DFT results

- fcc metallic silver, +1.6% uniaxial strain along [111]: GGA-PBEsol V/N 16.8 Å3/atom; vs measured: unstrained Ag (Fm-3m): volume = 17.05 Å³/atom (293 K, diffraction)
- HfNbSi2C4 (P3m1): MACE-MPA-0 (machine-learned potential) V/N 13.0 Å3/atom
- Au2Ag8InSb (C2/m): GGA-PBEsol V/N 17.7 Å3/atom
- AgZnGa6 (P4/mmm): HSE06 V/N 17.9 Å3/atom
- ZnInGaTe2Se2 (C2): MACE-MPA-0 (machine-learned potential) V/N 30.2 Å3/atom
- W4AlGa (Cmmm): PET-MAD-S 1.6 (machine-learned potential) V/N 15.5 Å3/atom
- TaRh2B4 (Immm): HSE06 V/N 9.4 Å3/atom
- Li5AgCu4 (Cmmm), -2.25% uniaxial strain along [100]: MACE-MPA-0 (machine-learned potential) V/N 14.2 Å3/atom
- TaPd2 (Immm), +1.2% biaxial strain in the (001) plane: r²SCAN V/N 15.7 Å3/atom; vs measured: unstrained TaPd2 (Immm): volume = 15.36 Å³/atom (diffraction)
- ordered Mo1.5W1.5Pt (C2): r²SCAN V/N 15.6 Å3/atom
- Cu2PdZn4 (I4/mmm): optB86b-vdW V/N 14.7 Å3/atom
- RbK2Ag3Sb2 (R-3m): rev-vdW-DF2 V/N 31.7 Å3/atom
- Nb4CN3 (Pm): GGA-PBEsol V/N 11.7 Å3/atom
- PtCu (Pm-3m): BEEF-vdW V/N 14.1 Å3/atom
- Pb2CdSnSe4 (R3m), -1.6% uniaxial strain along [0001]: SCAN+rVV10 V/N 26.6 Å3/atom
- chalcopyrite lithium selenoindate: WC V/N 26.0 Å3/atom